Computed values

crystal & symmetry & case & experiment & method & remark & net moment [μB per atom] \\
\hline
FeNi2Te3 & R-3c, No. 167 & - & - & PBEsol+SOC & - & 0.4 \\
nickel carbodiimide & P-6m2, No. 187 & - & - & AM05 & - & 0.0 \\
TiTaCd2 & P4/mmm & - & - & DFT-PBEsol & - & 0.2 \\
L12 MnNi3 & - & - & saturation moment per atom = 1.1 μB (Cu3Au type, 0 K, ordered) & DFT (LDA) & - & 1.2 \\
Co5Pd & P-3m1, No. 164 & under 15 GPa pressure & - & MVS & - & 1.6 \\
MnNi3Ga2 & P-3m1, No. 164 & biaxially strained by +0.75% in the (0001) plane & - & r2SCAN+rVV10 & - & 0.8 \\
double perovskite Ba2MnWO6 & Fm-3m & - & - & TASK & not the ground state & 0.5 \\
Mn2CuMoO6 & R3, No. 146 & - & - & r2SCAN-L & - & 0.7 \\
ZrMoS2Te2 & P-6m2 & - & - & LDA (VWN) & - & 0.0 \\
Rb2MnI5Br & I4mm & - & - & DFT (r2SCAN) & - & 0.3 \\
Ti3InO & Pm-3m & - & - & DFT (r2SCAN) & - & 0.6 \\
Cs2SrMnBr6 & Fm-3m & - & - & DFT (LDA) & - & 0.5 \\
MnNiPdSe6 & P312, No. 149 & - & - & hybrid DFT (HSE06) & not the ground state & 0.4 \\
chromium sulfur bromide & Pmmn, No. 59 & - & saturation moment per atom = 0.9167 μB (orthorhombic layered van der Waals, single crystal, in a saturating field, magnetization) & HISS & - & 1.0 \\
MoGaOCl4 & C2, No. 5 & - & - & DFT (LDA) & - & 0.1 \\
full-Heusler FeCo2Ge & - & -0.8% uniaxial deformation along [111] & unstrained FeCo2Ge (L2_1, Fm-3m): saturation moment per atom = 1.43 μB & DFT (r2SCAN) & - & 1.5 \\
FeCo4Mn & P6/mmm, No. 191 & - & - & PBEsol+SOC & doubtful & 0.6 \\
CaZnVO4 & Imma & - & - & hybrid DFT (HSE06) & - & 0.1 \\
PtNi2Zn & I-4m2, No. 119 & - & - & PBEsol+SOC & - & 0.2 \\
Gd2CoIr5Pt4 & Immm, No. 71 & - & - & HISS & doubtful: the cell isn't fully relaxed & 1.3 \\
Sr2Fe2OSe2F2 & I4/mmm, No. 139 & under 4 GPa pressure & - & DFT (r2SCAN) & - & 0.9 \\
VRhSb & F-43m & - & - & optPBE-vdW & - & 0.3 \\
MnAgZnIn & P4mm, No. 99 & -2.25% axial strain along [110] at fixed cross-section & - & DFT-PBEsol & doubtful: it relaxed to a cell whose proportions differ from the given one's by over 8% & 0.7 \\
Ta2Mn2Ir3Rh & Fmmm & - & - & DFT (LDA) & - & 0.6 \\